{"compound": "orthorhombic MoO3 (molybdic oxide)", "space_group": "Cmcm", "system": "4 GPa", "method": "PBE0", "calculated minimum direct energy gap [eV]": 2.567, "measured": "MoO3 (orthorhombic alpha-MoO3, Pnma): smallest direct gap = 3.2 eV (nanostructure, diffuse reflectance spectroscopy)"}
{"compound": "monoclinic K2CuF4 (potassium tetrafluorocuprate(II))", "space_group": "C2/m", "method": "r²SCAN", "magnetization M [Bohr magnetons per atom]": 0.14}
{"compound": "VW3Ge2Si6", "space_group": "Cm", "system": "+2% biaxial strain in the (100) plane", "method": "PBE", "DOS within ~0.4 eV of E_F [states/eV per atom]": 0.268}
{"compound": "zinc-blende ZnO", "system": "under biaxial strain of -1% in the (111) plane", "method": "PBE", "unit-cell parameter a [Å]": 4.601, "density ρ [g cm⁻³]": 5.551, "mean distance to the closest neighbouring atom [Å]": 1.992, "smallest first-neighbour distance of oxygen [Å]": 1.992, "maximum distance from O to its first-shell neighbors [Å]": 1.994, "ε_⊥ (normal to the (111) plane) [%]": 0.825, "measured": "unstrained ZnO (zinc blende, F-43m): a = 4.463 Å; unstrained ZnO (zincite, P63mc): density = 5.68 g/cm³ (from specific gravity)"}
{"compound": "TaC", "space_group": "P-6m2", "system": "on the lattice of TaN", "method": "PBEsol", "resistivity–mean free path product in the basal plane [10⁻¹⁶ Ω m²]": 5.939, "ρ_0 × λ (∥ c) [10⁻¹⁶ Ω m²]": 8.322}
{"compound": "β-molybdenum monoboride", "space_group": "Cmcm", "method": "rSCAN", "calculated E_gap [eV]": 0.00, "measured": "band gap = 0 eV (β, metallic, no gap)"}
{"compound": "hexagonal K3P (tripotassium phosphide)", "space_group": "P63/mmc", "method": "LDA", "volume per atom [Å^3/atom]": 32.1}
{"compound": "monoclinic Ni2PdSi4Ti", "space_group": "Pm", "method": "PBEsol", "unit-cell parameter a [Å]": 5.671, "lattice constant b [Å]": 2.964, "lattice parameter c [Å]": 6.367, "density ρ [g cm⁻³]": 5.960, "mean distance to the closest neighbouring atom [Å]": 2.381, "angle β between the conventional lattice vectors a and c [degrees]": 91.02}
{"compound": "cubic diamond (carbon)", "method": "GW (G₀W₀@LDA)", "calculated E_gap [eV]": 5.59, "measured": "band gap = 5.45 eV (diamond, undoped)"}
{"compound": "MoSSe", "space_group": "P-6m2", "method": "GW (G₀W₀@PBE)", "calculated minimum direct energy gap [eV]": 1.288}
{"compound": "monoclinic Cl8HfZr", "space_group": "P2", "system": "under biaxial strain of +0.75% in the (001) plane", "method": "HSE06@PBE", "calculated E_gap [eV]": 5.23}
{"compound": "trigonal AsIn2P", "space_group": "P3m1", "method": "LDA", "remark": "doubtful", "Hill-averaged shear modulus G_H [GPa]": 26.15, "Hill-averaged Young's modulus [GPa]": 68.56, "elastic tensor component C11 [GPa]": 100.8, "elastic tensor component C12 [GPa]": 51.91, "elastic tensor component C13 [GPa]": 32.53, "elastic tensor component C33 [GPa]": 109.5}
{"compound": "orthorhombic Ag3LiO2", "space_group": "Ibam", "system": "ε_biax = +2% in the (001) plane, all other strains zero", "method": "PBE", "hole conductivity effective mass (directional harmonic mean) [m0]": 0.616, "elastic strain energy [meV/atom]": 4.648, "average in-plane stress (tensile positive) [GPa]": 2.699}
{"compound": "La2CoO4", "space_group": "I4/mmm", "method": "TPSS", "DOS within ~0.2 eV of E_F [states/eV per atom]": 0.289, "DOS spin polarization near E_F [%]": -69.92, "largest atomic spin magnetic moment [μ_B]": 1.299, "measured": "La2CoO4 (Cmce): ordered moment = 2.9 μB (for Co)"}
{"compound": "tetragonal CaCl4Pb", "space_group": "P4/nmm", "method": "GLLB-SC", "hole conductivity effective mass (directional harmonic mean) [m0]": 1.937}
{"compound": "hexagonal FMg2MoP2", "space_group": "P-6m2", "method": "PET-MAD-S 1.6 (machine-learned potential)", "remark": "without LO-TO splitting", "highest optical phonon frequency at Γ [cm^-1]": 607}